crystal; space group; case; observed; theory; remark; result
WHfN2; P-6m2; -; -; PBEsol; doubtful; bulk resistivity at room temperature 33.9 μΩ-cm
B2 LuAu; Pm-3m; +3% biaxial strain in the (001) plane; -; CHGNet 0.3.0 (machine-learned potential); without LO-TO splitting; highest-frequency Γ mode without LO–TO splitting 53 cm⁻¹
InGaN2; P-4m2; +1% biaxial strain in the (110) plane; In0.5Ga0.5N (alloy, wurtzite, P63mc): band gap = 1.75 eV (film, 295 K, optical absorption); HSE06@PBE; -; computed direct band gap 1.235 eV
HfTaC; P3m1; fixed HfMoC cell; -; PBEsol; -; "ρ0λ within the basal plane 7.973 10⁻¹⁶ Ω m²; ρλ along the c-axis 9.088 10⁻¹⁶ Ω m²"
CaMgS2; P4/mmm; -; -; PBEsol+D3; -; CaS–MgS mixing energy (Fm-3m endmembers as reference) 60.59 meV/atom
PbS; P63/mmc; -; PbS (rock salt, Fm-3m): bulk modulus = 59.33 GPa (single crystal, from stiffness constants); PBEsol; -; K0 58 GPa
AlB2-type scandium diboride; -; -; volume = 10.08 Å³/atom (diffraction); LDA; -; V/N 9.6 Å^3/atom
TiMoC; P3m1; -; -; PET-OMat-S (machine-learned potential); -; V/N 12.7 Å^3/atom
rock-salt lanthanum monosulphide; -; biaxially strained by +2% in the (001) plane, cell otherwise fixed; -; WC; -; "mean density of states in a window of roughly ±0.2 eV centred on EF 0.590 states/eV per atom; mean Fermi velocity ⟨vF⟩ 6.725 10⁵ m/s"
cristobalite-type BPO4; I-4; +0.5% biaxial strain in the (001) plane; -; optB86b-vdW; -; average electron effective mass 0.58 m0
Ti3Ru2Os; P-3m1; -; -; PBEsol; -; "mean density of states in a window of roughly ±0.4 eV centred on EF 0.263 states/eV per atom; arithmetic mean of the Voigt and Reuss shear moduli 123.3 GPa; polycrystalline Young's modulus (Hill) 317.1 GPa; ω_max(Γ) of the simulation cell 293.0 cm⁻¹; TiOs–TiRu mixing energy (Pm-3m endmembers as reference) -0.543 meV/atom; VRH Poisson's ratio 0.286"
Hf2VCN2; P3m1; -; -; PET-MAD-S 1.6 (machine-learned potential); -; "second-order elastic constant C44 176.1 GPa; VRH Poisson's ratio 0.226; longitudinal sound speed in the polycrystalline material 6.160 km s⁻¹; polycrystalline shear wave velocity 3.663 km s⁻¹; Debye temperature derived from elastic moduli 544.2 K"
GaAlN2; R-3m; on the lattice of InAlN2; -; LDA; -; average electron effective mass 0.27 m0
xenotime-type scandium orthoarsenate; -; -; -; PBEsol; -; V/N 11.6 Å^3/atom
Al2PSb; P3m1; -; -; r²SCAN+D4; -; average electron effective mass 0.18 m0
InAlN2; R3m; +1% biaxial strain in the (0001) plane, other dimensions held; Al0.5In0.5N (alloy, wurtzite, P63mc): optical gap = 2.56 eV (film, sputtered on sapphire, degenerate n-type 10^20-10^21 cm-3, Burstein-Moss shifted); optB88-vdW; -; computed direct band gap 0.896 eV
HfTaCu2; P-6m2; on the lattice of TiTaCu2; -; LDA (VWN); -; "mean density of states in a window of roughly ±0.2 eV centred on EF 0.703 states/eV per atom; mean Fermi velocity ⟨vF⟩ 3.332 10⁵ m/s"
Li2CaPbO4; I-42m; -; -; PET-OMAD-S (machine-learned potential); -; V/N 12.3 Å^3/atom
Ru2RhAg; P3m1; -; -; r2SCAN; -; wavenumber of the lowest-lying optical phonon at the Brillouin zone centre (negative if imaginary) 60.01 cm⁻¹
NbCu; P6_3/mmc; -; -; r2SCAN; -; "isotropically averaged Drude plasma energy 2.796 eV; intraband plasma frequency ωp (E ∥ ab) 2.842 eV; bare c-axis plasma frequency ωp,c 2.701 eV; orientation-averaged ρλ product 26.26 10⁻¹⁶ Ω m²; ρ0λ within the basal plane 25.60 10⁻¹⁶ Ω m²; ρλ along the c-axis 27.69 10⁻¹⁶ Ω m²"
BaAg2S2; I4/mmm; -; -; r²SCAN+rVV10; doubtful: it includes the strain energy of another functional's geometry; formation energy -1.08 eV atom⁻¹
In2PSb; R-3m; -; -; LDA; -; V/N 23.3 Å^3/atom
ZrTa3C4; Pmmm; -; -; r2SCAN; -; "lattice constant a 3.195 Å; lattice parameter b 4.516 Å; unit-cell edge length c 6.406 Å; D_calc 12.25 g/cm^3; mean nearest-neighbour distance 2.242 Å"
RuMo; R-3m; on the lattice of RuNi; -; r2SCAN; -; "mean density of states in a window of roughly ±0.2 eV centred on EF 0.817 states/eV per atom; mean Fermi velocity ⟨vF⟩ 7.150 10⁵ m/s; isotropically averaged Drude plasma energy 10.76 eV; intraband plasma frequency ωp (E ∥ ab) 11.42 eV; bare c-axis plasma frequency ωp,c 9.294 eV; orientation-averaged ρλ product 3.815 10⁻¹⁶ Ω m²"
rock-salt ScSb; Fm-3m; at 3 GPa; ScSb (Fm-3m) at ambient pressure: volume = 25.14 Å³/atom (diffraction); LDA; -; V/N 22.8 Å^3/atom
TaMo2; I4/mmm; -; -; PBEsol; -; "D_calc 12.89 g/cm^3; mean nearest-neighbour distance 2.729 Å; lattice constant a 3.169 Å; unit-cell edge length c 9.565 Å; average distance from the Ta site to its 8 nearest neighbors 2.772 Å"
antifluorite dirubidium sulfide; Fm-3m; at p = 6 GPa; -; PBEsol; -; static k value 5.1
HgAs2O6; P-31m; -; -; revTPSS; -; formation energy -1.03 eV atom⁻¹
CsCl-type ZrRu; -; at p = 4 GPa; -; r2SCAN; -; "λ 0.160; electronic MFP λe (T = 300 K) 35.55 nm"
CaAlSiH; P3m1; -3% (0001) biaxial strain; -; PBEsol; -; "second-order elastic constant C13 34.40 GPa; second-order elastic constant C33 67.47 GPa; second-order elastic constant C44 44.25 GPa; energy difference ΔE with respect to the unstrained lattice 18.25 meV/atom; average of the two in-plane principal stresses (tension taken as positive) -6.002 GPa; VRH Poisson's ratio 0.234"
RuCu2Al; F-43m; -; -; MACE-MPA-0 (machine-learned potential); -; K0 180 GPa
fergusonite YNbO4; C2/c; -; -; PBEsol; -; average distance from the Y site to its 8 nearest neighbors 2.342 Å